First-principles data

We ran r²SCAN on trigonal AgYSe2 (space group #164) and found that its theoretical band gap is 1.49 eV.
When tetragonal LiSbTe2 (space group #99) is calculated with BEEF-vdW (remark: doubtful: the gap is so narrow that the bands may be inverted), the electron effective mass m* is 0.08 m₀.
When tetragonal W2ZrSi2 (space group #127) (at the lattice parameters of ZrTa2Si2) is calculated with BEEF-vdW, the near-Fermi-level density of states (DOS, window half-width ≈ 0.2 eV) is 0.661 states/eV per atom.
We ran r²SCAN on NaIn3P2Te2 (space group P-4m2) and found that its density is 4.525 g cm⁻³, its average nearest-neighbor distance ⟨dNN⟩ is 2.691 Å, its cell parameter a is 4.316 Å, its c lattice constant is 13.49 Å and its average nearest-neighbor distance at the 4-coordinate Na site is 3.042 Å.
In experiments on Ta2O5 (phase not stated), the band gap is 4.0 eV. We ran HISS on orthorhombic Ta2O5 (space group #65) and found that its theoretical band gap is 4.48 eV.
We ran r2SCAN+D3(BJ) on monoclinic SnSeS (space group #10) and found that its theoretical smallest direct gap is 1.314 eV.
We ran PET-OMAD-S (machine-learned potential) on hexagonal MoTaSi (space group #189) and found that its average volume per atom is 15.0 Å^3/atom.
When CsScSeTe (space group R3m) is calculated with PET-OMat-S (machine-learned potential), the VRH shear modulus G is 19.50 GPa, the VRH-averaged elastic modulus E is 48.78 GPa, the elastic stiffness constant C11 is 56.45 GPa, the elastic stiffness constant C12 is 16.98 GPa, the elastic stiffness constant C13 is 19.95 GPa and the elastic stiffness constant C33 is 68.45 GPa.
We ran GGA-PBEsol on rhombohedral GeSi3 (space group #166) and found that its lowest optical phonon frequency at Γ (imaginary shown as negative) is 66.15 cm^-1.
When Si3C2 (space group Cm) (-0.8% biaxial strain in the (001) plane) is calculated with r2SCAN+D4, the theoretical band gap is 0.00 eV.
We ran EV93 on rhombohedral AuYO2 (space group #166) and found that its electron effective mass m* is 0.45 m₀.
When tetragonal InCu2 (space group #139) is calculated with HSE (remark: doubtful: it includes the strain energy of another functional's geometry), the total energy with respect to the Fd-3m structure is 9.13 meV/atom.
When tetragonal B5N4P (space group #82) (+2.4% axial strain along [001] at fixed cross-section) is calculated with GGA-PBEsol, the theoretical smallest direct gap is 3.287 eV.
We ran GGA-PBEsol on tetragonal RbCs3Te2 (space group #115) ((001)-plane biaxial strain: -0.75%) and found that its theoretical band gap is 1.80 eV.
When tetragonal SnAg2MgTe4 (space group #82) is calculated with rev-vdW-DF2, the theoretical smallest direct gap is 0.154 eV.
When hexagonal Ni2Sc2GeSi (space group #187) (at the lattice parameters of Nd2Ni2GeSi) is calculated with GGA-PBEsol, the average nearest-neighbor distance ⟨dNN⟩ is 2.574 Å and the average nearest-neighbor distance at the 12-coordinate Sc site is 3.058 Å.
We ran GGA-PBEsol on cubic Nb2SrBaO6 (space group #225) (external pressure of 2.5 GPa) and found that its near-Fermi-level density of states (DOS, window half-width ≈ 0.2 eV) is 0.233 states/eV per atom.
We ran TASK on monoclinic As4S5 (space group #4) and found that its theoretical smallest direct gap is 2.531 eV.
When cubic FeMoHf2 (space group #225) is calculated with r2SCAN-L, the theoretical band gap is 0.00 eV.
We ran DFT-LDA on triclinic PbSnCd2PSb3 (space group #1) and found that its lowest optical phonon frequency at Γ (imaginary shown as negative) is 34.97 cm^-1.
We ran DFT-LDA on tetragonal RhMo2Nb2Ta (space group #107) and found that its theoretical band gap is 0.00 eV.
We ran PBEsol+SOC on tetragonal NiPdIrTa (space group #119) and found that its near-Fermi-level density of states (DOS, window half-width ≈ 0.2 eV) is 0.691 states/eV per atom.
When tetragonal Hg4BeSe5 (space group #82) is calculated with r²SCAN (remark: without LO-TO splitting), the highest-frequency Γ mode without LO–TO splitting is 436 cm^-1.
When HfTiNS (space group R3m) is calculated with r²SCAN, the average volume per atom is 13.3 Å^3/atom.
When trigonal Ga4TeS3 (space group #156) ((0001)-plane biaxial strain: -2.25%) is calculated with r2SCAN+rVV10, the average volume per atom is 22.9 Å^3/atom.
When Mg3Cd2O5 (space group I4/mmm) is calculated with HSE, the theoretical smallest direct gap is 2.975 eV.
When monoclinic SnRb2Cl2I4 (space group #12) is calculated with DD-r2SCANH, the theoretical smallest direct gap is 2.618 eV.
When pyrite-type OsO2 is calculated with GGA-PBEsol, the bulk modulus K is 347 GPa.
We ran DFT-LDA on orthorhombic Cd2MgSe2Te (space group #44) and found that its average volume per atom is 28.9 Å^3/atom.
In the lab, unstrained Ru (P63/mmc) shows a volume of 13.55 Å³/atom (diffraction). We ran GGA-PBEsol on hcp Ru (space group P63/mmc) (+1.5% uniaxial strain along [11-20]) and found that its average volume per atom is 13.4 Å^3/atom.
When WRu3N4 (space group Pmm2) is calculated with MACE-MPA-0 (machine-learned potential), the lowest optical phonon frequency at Γ (imaginary shown as negative) is 15.53 cm^-1.
We ran PBEsol+D3(BJ) on rhombohedral CdRb4P2 (space group #166) and found that its average volume per atom is 36.8 Å^3/atom.